Calculated properties

HfTiRu₂O₈ (P2/m) / r2SCAN meta-GGA / volume 11.1 Å³ per atom
IrCo₃GeSi₃ (R3), at 10 GPa / DFT (PBE) / volume 11.5 Å³ per atom
half-Heusler yttrium platinum bismuthide / DFT (PBE) / volume 25.6 Å³ per atom
FeNbSe4 (Cm), +1% biaxial strain in the (100) plane / PBE+D3(BJ) / volume 19.9 Å³ per atom
tetragonal barium titanium oxide (P4mm) / SCAN / volume 13.0 Å³ per atom [lab value: volume = 12.86 Å³/atom (diffraction)]
ZrWO₅ (Pm) / PET-MAD-S 1.6 (machine-learned potential) / volume 13.6 Å³ per atom
ZrTiSi2 (Pmn21), -1% uniaxial strain along [001] / PET-MAD-S 1.6 (machine-learned potential) / volume 16.2 Å³ per atom
γ-triphosphorus pentanitride (Imm2), -3.6% uniaxial strain along [001] / PET-MAD-S 1.6 (machine-learned potential) / volume 9.1 Å³ per atom [lab value: unstrained P3N5 (Imm2): volume = 9.25 Å³/atom (diffraction)]
Pb2ZrHfO6 (I4mm) / DFT (PBEsol) / volume 14.2 Å³ per atom
MnTe (Cmcm), +4.5% biaxial strain in the (001) plane / DFT (PBEsol) / volume 22.2 Å³ per atom [lab value: unstrained MnTe (P63/mmc): volume = 25.70 Å³/atom (300 K, diffraction)]
Ti2Si3C5 (R3m), +1.2% biaxial strain in the (0001) plane / r2SCAN meta-GGA / volume 11.6 Å³ per atom
SiGeC14 (Imm2), -1.5% biaxial strain in the (001) plane / GFN1-xTB (tight binding) / volume 7.0 Å³ per atom
FePt₂Ni (Pmmm), -1.2% uniaxial strain along [001] / DFT (PBEsol) / volume 13.0 Å³ per atom
SnSi₂O₆ (C2), -1.5% uniaxial strain along [100] / PET-MAD-S 1.6 (machine-learned potential) / volume 14.2 Å³ per atom
RuCoNi2Si8 (P2/m), at 2.5 GPa / PET-OMat-S (machine-learned potential) / volume 13.5 Å³ per atom
AlB₅N₆ (R32), +2% biaxial strain in the (0001) plane / PBE+D3(BJ) / volume 9.9 Å³ per atom